Calculated properties

Formula	Space group	Case	Functional	Remark	Result	measured
orthorhombic MoPtNi2	Pnma	-	r2SCAN meta-GGA	-	average DOS within approximately ±0.4 eV of the Fermi level 0.745 states/eV per atom	-
Mg4BC	P3m1	-	PET-OMat-S (machine-learned potential)	-	bulk modulus K 70 GPa	-
tetragonal BaCuPS4	I-4	-	r2SCAN meta-GGA	-	theoretical largest energy gap near the Fermi level 2.364 eV; theoretical energy of the lowest unoccupied state relative to the highest occupied state 2.364 eV	-
tetragonal CsRbVF2Br4	I-4m2	-	MACE-MPA-0+D3(BJ) (machine-learned potential)	doubtful: it relaxed to a cell whose proportions differ from the given one's by over 8%	highest Gamma-point phonon wavenumber of the calculated cell 622.9 cm-1; E_mix (ref. Rb2VF2Br4 and Cs2VF2Br4, both I4/mmm) 2.469 meV/atom	-
Y8Ge5S	I-4	Al substituting for Ge (site 2 of 2), 1 in 10	r2SCAN meta-GGA	doubtful: the cells may differ in a second way, such as a distortion that only some of them made, so their differences needn't come from the stated change	average DOS within approximately ±0.4 eV of the Fermi level 0.630 states/eV per atom	-
monoclinic ScTe2	C2/m	W(Sc), on 1 of 10 sublattice sites	PET-OMAD-S (machine-learned potential)	-	substitutional energy 3.99 eV	-
triclinic In4Al3P3As4	P1	-	r²SCAN+SOC	-	theoretical largest energy gap near the Fermi level 0.836 eV; theoretical energy of the lowest unoccupied state relative to the highest occupied state 0.836 eV	-
monoclinic Cu4MnTe3Se	Cm	-	PET-OMat-S (machine-learned potential)	-	atomic volume 22.7 Å³ per atom	-
BaZn2Al	R-3m	(11-20) surface, 6.6 Å film	HSE12s	-	theoretical band gap Eg 0.00 eV	-
α-SrSiO3	C2/c	Mn substituting for Si (site 2 of 2), 1 in 6	r2SCAN meta-GGA	-	substitutional energy 4.53 eV	-
fluorite-type AuIn2	-	Sr(In), on 1 of 16 sublattice sites	HSE06 hybrid DFT	-	average DOS within approximately ±0.4 eV of the Fermi level 0.299 states/eV per atom	-
tetragonal Pt4NiAg (101) surface	P4/mmm	film thickness 10.7 Å	r²SCAN+rVV10	doubtful: it includes the strain energy of another functional's geometry	surface energy γ 2.20 J/m²	-
rhombohedral NiCuAl3 (11-20) surface	R3m	film thickness 4.2 Å	r²SCAN+rVV10	doubtful	average DOS within approximately ±0.2 eV of the Fermi level 0.696 states/eV per atom	-
MnBiSe2Br	-	(001)-cut slab, t ≈ 13 Å, outermost Bi atoms replaced with As	DFT (PBEsol)	-	net spin moment 0.97 μ_B/atom	-
CrB-type strontium monogermanide (001) surface	Cmcm	film thickness 6.2 Å	DFT-LDA	-	average DOS within approximately ±0.2 eV of the Fermi level 1.086 states/eV per atom	-
trigonal Cd3ZnSSe3	P3m1	Bi(Se) (site 2 of 3), on 1 of 12 sublattice sites	r²SCAN+D3(BJ)	doubtful: the moment doesn't fit the electron count, so bands are partly filled on this k-mesh	total spin moment ms of the cell 0.778 μB; largest on-site spin moment 0.245 μB	-
tetragonal Y3Pd2Al	P4/mmm	-	DFT (PBEsol)	-	average DOS within approximately ±0.2 eV of the Fermi level 0.645 states/eV per atom	-
hexagonal TiBiSe2	P-6m2	Ti(Bi)[0], 36-atom supercell, referenced to the pure elements	r2SCAN meta-GGA	doubtful	formation energy E_f -0.72 eV	-
trigonal Zr3IrRhNiAl3	P3	Al(Zr)[0], 27-atom supercell, referenced to the pure elements	DFT (PBEsol)	-	formation energy E_f 0.92 eV	-
monoclinic wolframite scandium niobate	-	Te(Nb), on 1 of 4 sublattice sites	HSE06 hybrid DFT	-	theoretical largest energy gap near the Fermi level 2.799 eV; theoretical energy of the lowest unoccupied state relative to the highest occupied state 0.853 eV; total spin moment ms of the cell 1 μB; largest on-site spin moment 0.166 μB	ScNbO4 (P2/c): optical gap = 4.8 eV (from a fit with excitons, not a Tauc plot, at room temperature, by diffuse reflectance, on a powder)
SrAu2In	P63/mmc	neutral H interstitial, 32-atom cell	r2SCAN meta-GGA	-	average DOS within approximately ±0.4 eV of the Fermi level 0.413 states/eV per atom	-
tetragonal NbPt12Al3	P4/mmm	V(Al)[0] (site 2 of 2), cell size N_atoms = 32	r2SCAN meta-GGA	-	average DOS within approximately ±0.4 eV of the Fermi level 0.552 states/eV per atom	-
KF	Pm-3m	(110) surface, 9.0 Å film	DFT (PBEsol)	-	VBM depth below vacuum 5.47 eV	KF (Fm-3m): ionisation energy = 10.44 eV (photoelectric threshold)
Sr5N2S2	C2/m	-	DFT (PBEsol)	-	shortest nearest-neighbor distance 2.479 angstrom	-
Co3Ni	P63/mmc	-	HSE06 hybrid DFT	doubtful: the cells may be in different spin or electronic states, so their differences needn't come from the stated change	average DOS within approximately ±0.2 eV of the Fermi level 0.369 states/eV per atom; near-EF spin polarization -50.29 %; largest on-site spin moment 2.037 μB	-
rhombohedral Zr2WTi2C5	R3m	V(C)[0] (next to 3 Ti and 3 Zr), cell size N_atoms = 40	HSE06 hybrid DFT	-	average DOS within approximately ±0.4 eV of the Fermi level 0.235 states/eV per atom	-
tetragonal SrH4N2 (110) surface	I4_1/amd	film thickness 5.8 Å	DFT-LDA	-	VBM depth below vacuum 4.11 eV	-
tetragonal Ta3PdPt2	P4/mmm	-	LDA (VWN)	-	average DOS within approximately ±0.4 eV of the Fermi level 0.635 states/eV per atom	-
rhombohedral BaLaTe2	R3m	-	HISS	-	average DOS within approximately ±0.4 eV of the Fermi level 0.477 states/eV per atom	-
2H-molybdenum ditelluride	P6_3/mmc	vanadium incorporated on the Mo sublattice, on 1 of 8 sublattice sites	DFT-LDA	doubtful: it includes the strain energy of another functional's geometry	substitutional energy -0.06 eV	-
rhombohedral CsMgH3	R-3m	Na(Mg) (site 1 of 2), 8.33% Na substitution	r2SCAN meta-GGA	-	theoretical largest energy gap near the Fermi level 3.163 eV; theoretical energy of the lowest unoccupied state relative to the highest occupied state 0.000 eV	-
cubic Nb3Rh (110) surface	Fm-3m	film thickness 9.0 Å	DFT (PBEsol)	-	average DOS within approximately ±0.2 eV of the Fermi level 0.883 states/eV per atom	-